Simulation summary

According to r2SCAN+rVV10, ZnNa2S2 [Ibam, #72] has a volume of 20.5 A^3/atom.
According to DFT-r2SCAN, PtTi2H2 [I4/mmm, #139] has a volume of 10.0 A^3/atom.
At the DFT-HSE06 level, BeSiP2 [I-42d] shows a computed smallest direct gap of 1.87 eV.
At the r2SCAN+rVV10 level, AgI [P-6m2, #187] shows a volume of 28.9 A^3/atom. When AgI (P6mm) is measured, the volume is 34.45 Å³/atom (diffraction).
According to DFT-PBE, PdK2Cl4 [P4/mmm, #123] has a computed smallest direct gap of 1.53 eV. Experimentally, it has an optical gap of 1.83 eV (single crystal, 8 K, optical absorption).
At the DFT-r2SCAN level, EuBaS6 [P-4, #81] shows a D_calc of 4.28 g/cm3, an energy relative to competing phases of 62 meV per atom and a cohesive energy (E_coh) of 3.96 eV atom⁻¹.
At the r2SCAN, of the electrons alone, at long wavelengths level, Au3NaS2 [R-3m, #166] shows a birefringence of 0.439.
According to DFT-HSE06, Cs2S2O6 [P6_3mc, #186] has a computed band gap Eg of 6.96 eV.